- Rb2GeSeTe (#11): r2SCAN CBM effective mass 0.36 mₑ
- ordered Mn2FeGe0.5Si0.5 (#115), at 8 GPa: LDA (remark: doubtful) net magnetic moment μ 0.51 μB per atom
- V6ZnSb (Pm-3): optB86b-vdW electronic density of states near the Fermi level (within about 0.2 eV) 1.744 states/eV per atom
- CoNi5 (#123): r2SCAN net magnetic moment μ 0.93 μB per atom
- WIr2Ga (#123): PBEsol electrical resistivity at 300 K 10.5 μΩ-cm
- Sr2IrRuFe2Pb4 (#21): LDA electronic density of states near the Fermi level (within about 0.2 eV) 1.107 states/eV per atom, spin polarization around the Fermi energy -55.72 %, largest local spin magnetic moment μ_spin 2.231 μB
- Ga4AlAs2Sb3 (Imm2): LDA heat of formation -0.22 eV per atom
- wurtzite CdTe, (11-20) plane strained biaxially by +2%: HSE06 length of lattice vector a 4.686 Å, cell length c 7.750 Å, density 5.514 g/cc, mean nearest-neighbour (NN) spacing 2.855 Å, minimum first-shell distance around Cd 2.855 Å, maximum first-shell Cd–neighbour separation r_max 2.878 Å [lab value: unstrained CdTe (wurtzite, P63mc): a = 4.58, c = 7.5 Å, density = 5.9 g/cm³ (300 K)]
- Fe2CrCSn (#123): HSE06 calculated energy band gap 0.00 eV
- TaSi2 (#70), applied [100]–[001] shear of +6.75%: PBEsol lowest optical phonon frequency at Γ (imaginary shown as negative) 139.6 cm^-1
- RbCdSbCl6 (#149): OFR2 mean atomic volume 31.4 A^3/atom
- Ti2Hg (I4/mmm): OFR2 mean atomic volume 17.8 A^3/atom
- SrCu2Se2 (P-3m1): LDA (remark: without LO-TO splitting) highest phonon wavenumber at q = 0 (without LO–TO splitting) 197 cm^-1
- AuSbSe2 (R-3m): r2SCAN mean atomic volume 30.5 A^3/atom
- Zr2Sn2PtS10 (#164), at 1.5 GPa: PET-OMat-S+D3(BJ) (machine-learned potential) mean atomic volume 20.5 A^3/atom
- Rb2NaTa3O9 (P-3m1): mBJ calculated energy band gap 3.46 eV
- Ba4SbBiO (#107): PBEsol hole conductivity effective mass (directional harmonic mean) 0.192 mₑ, shear modulus (VRH average) 19.18 GPa, modulus of elasticity (Hill average) 48.44 GPa, stiffness matrix element C11 64.05 GPa, stiffness matrix element C12 22.94 GPa
- CaC4O4 (#141): r2SCAN (remark: without LO-TO splitting) highest phonon wavenumber at q = 0 (without LO–TO splitting) 2281 cm^-1
- MgFeNi2C (#123), under uniaxial strain of -0.5% in the [100] direction: r2SCAN (remark: doubtful) mean atomic volume 11.2 A^3/atom
- Sc3GaC (P63/mmc): HSE06 heat of formation -0.69 eV per atom
- ordered MoSSe0.5Te0.5 (#8): LDA (remark: doubtful) CBM effective mass 0.62 mₑ
- CaAu3Si (#107): HSE06 (remark: doubtful: it relaxed to a cell whose proportions differ from the given one's by over 8%) mean atomic volume 20.6 A^3/atom
- ordered SrGaAlTe0.5S3.5 (#8): r2SCAN density 3.425 g/cc, mean nearest-neighbour (NN) spacing 2.410 Å, length of lattice vector a 10.86 Å, unit-cell parameter b 10.65 Å, cell length c 6.042 Å, angle between the a and c axes of the conventional cell 90.60 °
- NbAl3 (#123): PET-OMat-S (machine-learned potential) heat of formation -0.14 eV per atom [lab value: NbAl3 (I4/mmm): formation enthalpy = -28.4 kcal/mol, or -0.308 eV/atom (298 K)]
- L12 VPt3: PBEsol (remark: doubtful) net magnetic moment μ 0.31 μB per atom [lab value: saturation moment per atom = 0.025 μB (4.2 K, high-field magnetization to 150 kOe)]
- Pt4Pd3Si (#139), applied [110]–[001] shear of +3.38%: PET-OMat-S (machine-learned potential) (remark: without LO-TO splitting) highest phonon wavenumber at q = 0 (without LO–TO splitting) 244 cm^-1
- CdZn2STe2 (#119), under uniaxial strain of -1.5% in the [001] direction: vdW-DF-C09 (remark: without LO-TO splitting) highest phonon wavenumber at q = 0 (without LO–TO splitting) 269 cm^-1
- ZrPb2CGe2 (#119): r2SCAN heat of formation 0.73 eV per atom
- ordered Sn0.25Si0.75 (#63): HSE06 calculated energy band gap 0.00 eV
- NaLi2BN2 (#139): PET-OMAD-S+D3(BJ) (machine-learned potential) (remark: without LO-TO splitting) highest phonon wavenumber at q = 0 (without LO–TO splitting) 1723 cm^-1
- CsAlS2 (#15): r²SCAN+D4 heat of formation -1.60 eV per atom
- BeAg2SiO4 (#82): r2SCAN hole conductivity effective mass (directional harmonic mean) 2.809 mₑ